Calculations on GaSc5N6 (space group P-6m2, no. 187) with PET-MAD-S 1.6 (machine-learned potential) (remark: without LO-TO splitting) yield a highest-frequency Γ mode without LO–TO splitting of 685 cm⁻¹.
With PET-OMat-S (machine-learned potential), we obtain for Ni3AuInBi (space group P3m1) (remark: without LO-TO splitting) a highest-frequency Γ mode without LO–TO splitting of 176 cm⁻¹.
Calculations on ThPt2Si2 (space group P4/nmm) (-3% biaxial strain in the (001) plane, other dimensions held) with r2SCAN (remark: without LO-TO splitting) yield a highest-frequency Γ mode without LO–TO splitting of 416 cm⁻¹.
With PBEsol+D3, we obtain for InAlSb2 (space group R3m) (+6.75% shear strain between [1-100] and [0001]) (remark: without LO-TO splitting) a highest-frequency Γ mode without LO–TO splitting of 316 cm⁻¹.
Calculations on Li2BiNbO6 (space group P4/m, no. 83) with SevenNet-l3i5 (machine-learned potential) (remark: without LO-TO splitting) yield a highest-frequency Γ mode without LO–TO splitting of 731 cm⁻¹.
With EAM (force field), we obtain for FePdNi2 (space group R3m, no. 160) (remark: without LO-TO splitting) a highest-frequency Γ mode without LO–TO splitting of 283 cm⁻¹.
With PBE, we obtain for rhombohedral lithium metaniobate (space group R3c, no. 161) (remark: without LO-TO splitting) a highest-frequency Γ mode without LO–TO splitting of 855 cm⁻¹. Experiment gives LiNbO3 (R-3) a highest zone-centre phonon of 738 cm⁻¹ (powder, Raman scattering).
Calculations on AsPN2F4 (space group Cm, no. 8) with PET-MAD-S 1.6+D3(BJ) (machine-learned potential) (remark: without LO-TO splitting) yield a highest-frequency Γ mode without LO–TO splitting of 1222 cm⁻¹.
With PET-MAD-S 1.6 (machine-learned potential), we obtain for WTiO4 (space group I-4m2, no. 119) ((001) biaxial strain, ε = +2%) (remark: without LO-TO splitting) a highest-frequency Γ mode without LO–TO splitting of 574 cm⁻¹.
Calculations on ScGaN2 (space group P3m1, no. 156) with PBEsol (remark: without LO-TO splitting) yield a highest-frequency Γ mode without LO–TO splitting of 675 cm⁻¹.
Calculations on BiNbTe4 (space group P-6m2, no. 187) with rev-vdW-DF2 (remark: without LO-TO splitting) yield a highest-frequency Γ mode without LO–TO splitting of 220 cm⁻¹.
Calculations on SrFeCdBi (space group I4/mmm, no. 139) with MACE-MPA-0 (machine-learned potential) (remark: without LO-TO splitting) yield a highest-frequency Γ mode without LO–TO splitting of 180 cm⁻¹.